Simulation summary

At the LDA level, hexagonal lithium iodide (#194) (remark: without LO-TO splitting) shows a highest optical phonon frequency at Γ of 284 cm^-1. Measurements on LiI (Fm-3m) find a highest zone-centre phonon of 144 cm⁻¹ (film, far-infrared transmission).
At the r²SCAN level, monoclinic bismuth dioxide (#15) (uniaxial [001] strain of +1%) (remark: without LO-TO splitting) shows a highest optical phonon frequency at Γ of 659 cm^-1.
According to HSE06, monoclinic NbW4Mo (#12) (P = 2 GPa) (remark: without LO-TO splitting) has a highest optical phonon frequency at Γ of 283 cm^-1.
At the PBEsol level, hexagonal PtNi5 (#187) ((0001) plane strained biaxially by -1.5%) (remark: without LO-TO splitting) shows a highest optical phonon frequency at Γ of 297 cm^-1.
At the PBEsol level, orthorhombic CdPbGeO4 (#26) ((100) plane strained biaxially by +1.6%) (remark: without LO-TO splitting) shows a highest optical phonon frequency at Γ of 491 cm^-1.
According to PBEsol, stannite Cu2CdSiTe4 (#121) ((001) plane strained biaxially by +0.5%) (remark: without LO-TO splitting) has a highest optical phonon frequency at Γ of 347 cm^-1.
At the HSE06 level, monoclinic nickel tungstate (#13) ((010) plane strained biaxially by -0.75%) (remark: not the ground state; without LO-TO splitting) shows a highest optical phonon frequency at Γ of 922 cm^-1. Measurements on unstrained NiWO4 (wolframite, monoclinic, P2/c) find a highest zone-centre phonon of 891 cm⁻¹ (powder, Raman).
At the r2SCAN+D3(BJ) level, monoclinic Sn2TaSe4Te2 (#12) ((001) plane strained biaxially by -1%) (remark: without LO-TO splitting) shows a highest optical phonon frequency at Γ of 219 cm^-1.